Calculated properties

NaAg2BiF6 (Fm-3m) was studied in r²SCAN+rVV10, where its atomic volume equals 16.1 Å3/atom.

Within phonons alone in PBEsol, at 300 K, TiBeSi (P6$_{3}$/mmc) is found to have an electron mean free path at 300 K of 15.5 nm.

ThBe$_{2}$H$_{2}$ (P$\bar{3}$m1) was studied in DFT (PBEsol), where its resistivity ρ at 300 K equals 16.1 micro-ohm cm.

Within the Bethe-Salpeter equation (on r²SCAN's bands), Ca2NH (R-3m) (gap: G0W0) is found to have a lowest singlet exciton binding energy from the Bethe–Salpeter equation of 0.429 eV and an E(S$_{1}$) − E(T$_{1}$) of 38.7 meV.

Within linear response in PBEsol, PtB (P$\bar{3}$m1) is found to have a λ$_{e}$-ph of 0.10.

Within DFT (r2SCAN), Rb$_{2}$CdTiO$_{4}$ (I$\bar{4}$) is found to have an enthalpy of formation of -2.25 eV/atom.

Within anisotropic Eliashberg theory in PBEsol, CaAg$_{2}$Tl (Pmma) is found to have a critical temperature within the anisotropic Migdal–Eliashberg formalism of 0.2 K.

LaPtAs (I4$_{1}$md) was studied in DFT (r2SCAN), where its atomic volume equals 22.7 Å3/atom.

Within DFT (r2SCAN), Ni2Al2Ge (P-3m1) is found to have a total magnetic moment per atom of 0.00 Bohr magnetons per atom.

Within DFT (r2SCAN), Pd$_{2}$AgH$_{2}$ (P$\bar{3}$m1) is found to have an energy relative to competing phases of 27 meV per atom.

Experiment gives NaTaO3 (Pnma) a static permittivity of 113.8 (polycrystal, microwave measurement at 3.52 GHz). NaTaO3 (R3c) was studied in DFT (r2SCAN), where its static ε$_{r}$ equals 86.9.

KYGe$_{4}$ (R$\bar{3}$m) was studied in DFT (PBEsol), where its enthalpy of formation equals -0.40 eV/atom.

Within DFT (r2SCAN), TiZnAl (Imma) (remark: the magnetic order is undecided) is found to have a total magnetic moment per atom of 0.00 Bohr magnetons per atom.

Experimentally, RuB2 (Pmmn) has a volume of 8.97 Å³/atom (diffraction). RuB$_{2}$ (Pmmn) was studied in DFT (r2SCAN), where its atomic volume equals 9.0 Å3/atom.

Within DFT (r2SCAN), Y$_{2}$TcSi$_{2}$ (C2/m) is found to have a calculated energy band gap of 0.00 eV.

Within DFT (PBEsol), CeNi$_{4}$Si (Cmmm) is found to have a resistivity of a square wire of width 8 nm at 300 K of 24.4 micro-ohm cm.